compound	symmetry	system	method	remark	result	measured
Ti2Br5Cl	Amm2	-	DFT-LDA	doubtful: it includes the strain energy of another functional's geometry	formation energy from the elements -1.61 eV per atom	-
Sr2Pd3AgBi4	P-4m2	-	SevenNet-0 (machine-learned potential)	-	volume per atom 27.0 Å³ per atom	-
Ti2SiGeO8	I-4m2	-	GGA-PBEsol	-	volume per atom 10.1 Å³ per atom	-
CeNi	Cmcm, orthorhombic	-	GGA-PBEsol	-	bulk elastic modulus 66 GPa	bulk modulus 22 GPa (powder, 298 K, X-ray diffraction in a diamond anvil cell)
Pb4SSe3	C2/m, monoclinic	-	GGA-PBEsol	-	volume per atom 27.7 Å³ per atom	-
Ba3SrTa2O9	P-3m1	-	TPSS	doubtful: it includes the strain energy of another functional's geometry	formation energy from the elements -3.04 eV per atom	-
Si3Ge7	I-4m2, tetragonal	-	PET-OMAD-S (machine-learned potential)	-	volume per atom 21.8 Å³ per atom	-
Bi2GaSbTe6	P1, triclinic	-	r2SCAN+rVV10	-	formation energy from the elements -0.22 eV per atom	-
MnFe2Ni5	Cmmm	-	SCAN	-	electronic DOS in a window of about ±0.2 eV centered on the Fermi energy 0.658 states/eV per atom; degree of spin polarisation around E_F -54.57 %; highest spin moment of any atom 3.383 Bohr magnetons	-
BaNiPb3	I4mm	-	GGA-PBEsol	-	computed band gap E_g 0.00 eV	-
Sr2Nb2O7	Cmc21	-1.5% biaxial strain in the (001) plane	PET-OMAD-S (machine-learned potential)	-	volume per atom 13.5 Å³ per atom	unstrained Sr2Nb2O7 (Cmc21): volume 13.58 Å³/atom (diffraction)
HfVO4	I4_1md, tetragonal	uniaxial [100] strain of +1%	MACE-MPA-0 (machine-learned potential)	-	volume per atom 11.7 Å³ per atom	-
krypton (Kr)	Im-3m, cubic	-	PBEsol+D3(BJ)-ATM	-	volume per atom 47.3 Å³ per atom	-
LaMnGe	P4/nmm, tetragonal	uniaxial [001] strain of -2%	r²SCAN	doubtful: it relaxed to a cell whose proportions differ from the given one's by over 8%	electronic DOS in a window of about ±0.2 eV centered on the Fermi energy 0.454 states/eV per atom; degree of spin polarisation around E_F -49.83 %; highest spin moment of any atom 4.007 Bohr magnetons; orbital moment of the most magnetic element 0.006 Bohr magnetons; strain energy per atom 1.584 meV atom⁻¹; uniaxial stress (tension positive) -1.184 GPa	unstrained LaMnGe (P4/nmm): ordered moment 2.41 μB (for Mn, 280 K, neutron powder diffraction)
YLuCl2Br4	C2, monoclinic	(001) plane strained biaxially by +1.5%, remaining dimensions unchanged	HSE06+D3	-	computed band gap E_g 5.51 eV	-
Sr4Rh2Au2CN	I4/mmm, tetragonal	-	r2SCAN+SOC	-	electronic DOS in a window of about ±0.2 eV centered on the Fermi energy 0.291 states/eV per atom	-
Sn4C2TeSe	P-6m2, hexagonal	under 3 GPa	PET-OMAD-S (machine-learned potential)	-	volume per atom 19.1 Å³ per atom	-
Sn2Ta2SSe7	P3m1, trigonal	(0001) biaxial strain, ε = -1.6%	r2SCAN+D3(BJ)	-	volume per atom 23.3 Å³ per atom	-
C4H3IN2	Pnma, orthorhombic	-	ωB97X	doubtful: the cells may differ in a second way, such as a distortion that only some of them made, so their differences needn't come from the stated change	computed direct band gap 8.748 eV	-
MgPbP2	I-42d, tetragonal	uniaxial [001] strain of +0.8%	GAM	-	m_e* 0.10 m₀	-
white tin (elemental tin)	-	-	AM05	doubtful: it includes the strain energy of another functional's geometry	energy relative to the diamond cubic phase 0.990 meV atom⁻¹	-
W3Co4Ag	P3m1	on the lattice of Ti3Co4Ag	PBEsol+DMFT	-	largest persistent d-electron local moment in the paramagnet 0.984 Bohr magnetons; highest instantaneous on-site magnetic moment of the d electrons 1.672 Bohr magnetons; quasiparticle mass enhancement factor m*/m_b 1.955	-
RbCr5S8	C2/m	+0.5% biaxial strain in the (001) plane	GW (G0W0@r2SCAN)	-	computed band gap E_g 1.77 eV	-
Ca2MgO3	Immm	-	GGA-PBEsol	-	bulk elastic modulus 124 GPa	-
niobium disulphide (NbS2)	P6_3/mmc, hexagonal	uniaxial [11-20] strain of -3%	OFR2	-	computed band gap E_g 0.00 eV	unstrained NbS2 (phase not stated): band gap 0 eV (a metal, no gap)
Co3Ni	R-3m	-	DFT-LDA	doubtful: it includes the strain energy of another functional's geometry	formation energy from the elements 0.02 eV per atom	-
MnCo2	Fd-3m, cubic	-	SCAN	-	computed band gap E_g 0.00 eV	-
Co3NiIn12	Amm2	at 6 GPa	PET-OMAD-S (machine-learned potential)	-	volume per atom 18.9 Å³ per atom	-
TiMnO3	R3c, rhombohedral	-	DFT-LDA	not the ground state	volume per atom 10.2 Å³ per atom	TiMnO3 (R-3): volume 10.89 Å³/atom (diffraction)
InGa5BN7	R3m	-	PET-OMAD-S (machine-learned potential)	-	formation energy from the elements -0.41 eV per atom	-
Sc4Ir2Mg	R-3m, rhombohedral	-	PET-OMAD-S (machine-learned potential)	-	wavenumber of the lowest-lying optical phonon at the Brillouin zone centre (negative if imaginary) 79.60 cm-1	-
In2GaAl2Sb5	I-4m2, tetragonal	-	GGA-PBEsol	-	Debye temperature (elastic) 234.6 K	-